Calculated properties

gallia (R-3) | DFT-PBEsol | cell volume per atom: 10.2 Å3/atom [experimental value: Ga2O3 (C2/m): volume = 10.44 Å³/atom (273 K, diffraction)]
CoFe (Cmmm) | PET-OMat-S (machine-learned potential) | cell volume per atom: 11.4 Å3/atom [experimental value: CoFe (Pm-3m): volume = 11.66 Å³/atom (diffraction)]
SnGe4CSi14 (P1) | MACE-MPA-0 (machine-learned potential) | cell volume per atom: 20.5 Å3/atom
AuCu2 (P-3m1) | DFT (LDA) | cell volume per atom: 13.1 Å3/atom
PtAu (P4/mmm) | RPBE | cell volume per atom: 17.1 Å3/atom
Ni6PGaSn (P-6) | PET-OMat-S (machine-learned potential) | cell volume per atom: 12.5 Å3/atom
ordered AlIn0.5Ga0.5O3 (R3) | DFT (LDA) | cell volume per atom: 9.4 Å3/atom
MgCdZn8Se10 (Pm) | DFT-PBEsol | cell volume per atom: 23.2 Å3/atom